Computed values

When ordered Ga₀.₇₅Al₀.₂₅N (space group C2/m) is calculated with PBEsol, the volume is 9.1 A^3/atom.
When RbAuSe (space group Cmcm) (+1.6% (100) biaxial strain) is calculated with PW91, the average electron effective mass is 0.53 m₀.
We ran PBEsol on In₆As₅N (space group P31m) (+1.2% (0001) biaxial strain) and found that its volume is 26.0 A^3/atom.
When Sn4C3Ge (space group P63mc) is calculated with LAK (remark: doubtful: it includes the strain energy of another functional's geometry), the ΔEf is 0.80 eV atom⁻¹.
We ran LDA on ordered Si₀.₅Sn₀.₅ (space group P6₃mc) (at 2 gigapascals) and found that its volume is 25.5 A^3/atom.
When ordered W₀.₅Mo₀.₅Se₀.₂₅Te₁.₇₅ (space group P3m1) is calculated with PBE, the direction-averaged hole mass mh (harmonic mean) is 1.368 m₀.
We ran RPBE on TiWAl (space group P-6m2) and found that its total DOS at the Fermi energy is 0.465 states/eV per atom and its avg. Fermi velocity vF is 4.833 10⁵ m/s.
We ran PBEsol on Li₈MnO₆ (space group R-3) (at 2.5 gigapascals) and found that its direction-averaged hole mass mh (harmonic mean) is 3.736 m₀ and its largest single-site spin moment (m_max) is 2.718 μB.
When Sr2ZrTiO6 (space group Pmm2) (on the lattice of Ba2ZrTiO6) is calculated with PBE, the average nearest-neighbour interatomic distance is 2.099 Å and the average Sr-site bond length (12 nearest neighbors) is 2.955 Å.
We ran PBE on CoAg (space group Pmma) and found that its net spin moment is 0.87 Bohr magnetons per atom.
We ran PET-OMat-S (machine-learned potential) on TaSiC₂ (space group P3m1) (+2.4% (0001) biaxial strain) and found that its strain energy Es is 14.75 meV per atom and its avg. in-plane stress (+ = tension) is 7.814 GPa.
We ran PBE+rVV10L on GeSc₂Te₄ (space group I-4m2) and found that its calculated lowest direct bandgap is 0.207 eV.
When TiO2(B) (space group C2/m) is calculated with LDA, the volume is 11.5 A^3/atom. As measured, TiO2 (P42/mnm) has a volume of 10.39 Å³/atom (diffraction).
We ran r2SCAN on PdNi (space group R-3m) (in the unit cell of CoNi) and found that its density of states within about 0.2 eV of the Fermi energy is 0.821 states/eV per atom, its avg. Fermi velocity vF is 4.546 10⁵ m/s, its spin polarisation of the electronic states near the Fermi level is -62.03 % and its largest single-site spin moment (m_max) is 0.781 μB.
We ran PBEsol on Ni4Sn3Si (space group Pm) (+1.5% biaxial strain in the (010) plane) and found that its volume is 15.3 A^3/atom.
When V₅CN₄ (space group R-3m) (-2% (11-20) biaxial strain) is calculated with PBEsol, the density of states within about 0.2 eV of the Fermi energy is 0.692 states/eV per atom, the strain energy Es is 14.04 meV per atom and the avg. in-plane stress (+ = tension) is -13.17 GPa.
We ran PBE on wurtzite GaP (+1.5% (0001) biaxial strain) and found that its calculated band gap Eg is 1.04 eV. As measured, GaP (P63mc) has a band gap of 2.19 eV (nanostructure, film, 10 K, photoluminescence excitation).
When Ge7Si (space group P3m1) (+1% biaxial strain in the (0001) plane) is calculated with GFN1-xTB (tight binding), the volume is 24.4 A^3/atom.
When ZrSnS₃Se (space group P3m1) is calculated with PBE+D3(BJ), the average electron effective mass is 0.44 m₀.
When HfSi₅C₆ (space group P3m1) is calculated with LDA, the direction-averaged hole mass mh (harmonic mean) is 0.794 m₀.
When Zr₂InC MAX phase (+3% (0001) biaxial strain) is calculated with PBEsol, the density of states within about 0.2 eV of the Fermi energy is 0.298 states/eV per atom, the strain energy Es is 26.93 meV per atom and the avg. in-plane stress (+ = tension) is 8.102 GPa.
We ran r2SCAN on Li2SiO3 (space group Cmc21) (-3.6% biaxial strain in the (001) plane, other dimensions held) and found that its direction-averaged hole mass mh (harmonic mean) is 2.565 m₀ and its avg. in-plane stress (+ = tension) is -8.881 GPa.
We ran PBEsol on BaSrZr2O6 (space group Imm2) (-3% biaxial strain in the (010) plane) and found that its average electron effective mass is 0.64 m₀.
We ran PBEsol on HfW2CN2 (space group P3m1) and found that its volume is 10.6 A^3/atom.